Computed values

## α-MoO₃
revPBE+D3 results
remark: D3 may have made this false
lattice constant a: 14.138 Å
lattice constant b: 3.674 Å
lattice constant c: 3.943 Å
observed: a = 13.86, b = 3.697, c = 3.962 Å (diffraction, on the paper's own axes)

## IrSn₂ in Fm3̄m
HSE06+D3 results
lattice constant a: 6.263 Å
observed: a = 6.34 Å (cF12)

## body-centered cubic Ag₃PO₄
r2SCAN results
lattice constant a: 6.018 Å
observed: a = 6.01 Å (H2_1, diffraction)

## L12 Cu₃Au
HSE06 results
lattice constant a: 3.771 Å
observed: a = 3.749 Å (AuCu3 I type (L1_2))

## Ta₄AlC₃ MAX phase
BEEF-vdW results
lattice constant a: 3.135 Å
lattice constant c: 24.262 Å
observed: a = 3.112, c = 24.111 Å (293 K, diffraction)

## monoclinic ZrO₂ in P2₁/c
RPBE results
lattice constant a: 5.230 Å
lattice constant b: 5.269 Å
lattice constant c: 5.431 Å
cell angle β: 99.73 degrees
observed: a = 5.148, b = 5.203, c = 5.316 Å (on the paper's own axes)

## delta-TiH2 in Fm-3m
revPBE results
lattice constant a: 4.445 Å
observed: a = 4.44 Å (fcc)

## α-BeSO₄
r2SCAN+rVV10 results
lattice constant a: 4.422 Å
lattice constant c: 6.913 Å
observed: a = 4.493, c = 6.894 Å (tetragonal)

## LiNiPO₄ in Pnma
r2SCANh results
lattice constant a: 9.991 Å
lattice constant b: 5.831 Å
lattice constant c: 4.661 Å
observed: a = 10.02 Å (olivine, orthorhombic Pnma, Pnma setting, on the paper's own axes)

## Rb2In2(Te4O10)(TeO3)2 in P-1
HSE06+D3 results
lattice constant a: 5.736 Å
lattice constant b: 7.518 Å
lattice constant c: 11.052 Å
cell angle α: 79.42 degrees
cell angle β: 89.42 degrees
cell angle γ: 70.23 degrees

## EuIr₂Si₂ in I4/mmm
B3LYP results
lattice constant a: 4.153 Å
lattice constant c: 10.509 Å
observed: a = 4.074, c = 10.108 Å (diffraction)

## Si-I
rVV10 results
lattice constant a: 5.490 Å
observed: a = 5.428 Å (diamond, 298 K)

## K₂AgVS₄ in Fddd
revTPSS results
lattice constant a: 5.747 Å
lattice constant b: 13.119 Å
lattice constant c: 22.591 Å
observed: a = 5.807, b = 12.939, c = 22.296 Å (diffraction, on the paper's own axes)

## rock-salt NaF in Fm-3m
HSE06+D3 results
lattice constant a: 4.547 Å
observed: a = 4.62 Å (cubic)

## BaSm₂ZnO₅ in Pnma
r2SCAN+D3 results
lattice constant a: 12.515 Å
lattice constant b: 5.790 Å
lattice constant c: 7.175 Å
observed: a = 7.204, b = 12.588, c = 5.812 Å (orthorhombic green phase (BaY2CuO5 type), (Pbnm setting, x-ray powder Rietveld refinement, on the paper's own axes)

## LiF in Fm3̄m
MS2 results
lattice constant a: 3.987 Å
observed: a = 4.028 Å (single crystal, equal to 2d of 200 planes)

## Cr₃C₂ in Pnma
r2SCANh results
lattice constant a: 5.636 Å
lattice constant b: 2.787 Å
lattice constant c: 11.662 Å
observed: a = 5.54, b = 2.833, c = 11.494 Å (diffraction, on the paper's own axes)

## TlAsSe2 in P21/c
HSEsol results
lattice constant a: 6.223 Å
lattice constant b: 23.654 Å
lattice constant c: 12.472 Å
cell angle β: 108.74 degrees

## Tl4CdI6 in P4/mnc
rev-vdW-DF2 results
lattice constant a: 9.176 Å
lattice constant c: 9.672 Å
observed: a = 9.231, c = 9.595 Å (293 K, diffraction)

## RbPb2Br5 in I4/mcm
PBE results
lattice constant a: 8.566 Å
lattice constant c: 15.354 Å
observed: a = 8.445, c = 14.593 Å (tetragonal (NH4)Pb2Br5 type, 300 K, synchrotron X-ray powder diffraction)

## Cs₂HgSn₃Se₈ in P2₁2₁2₁
PBEsol results
lattice constant a: 7.931 Å
lattice constant b: 12.562 Å
lattice constant c: 18.465 Å
observed: a = 7.92, b = 12.666, c = 18.538 Å (293 K, diffraction, on the paper's own axes)

## fcc Ir in Fm-3m
revTPSS results
lattice constant a: 3.826 Å
observed: a = 3.84 Å

## alpha-P₄S₃ in Pnma
r2SCAN+D3 results
lattice constant a: 10.430 Å
lattice constant b: 9.558 Å
lattice constant c: 13.691 Å
observed: a = 10.456, b = 9.548, c = 13.625 Å (diffraction, on the paper's own axes)

## Tl₂Te₃ in Cc
r2SCAN results
lattice constant a: 12.121 Å
lattice constant b: 6.849 Å
lattice constant c: 10.433 Å
cell angle β: 122.34 degrees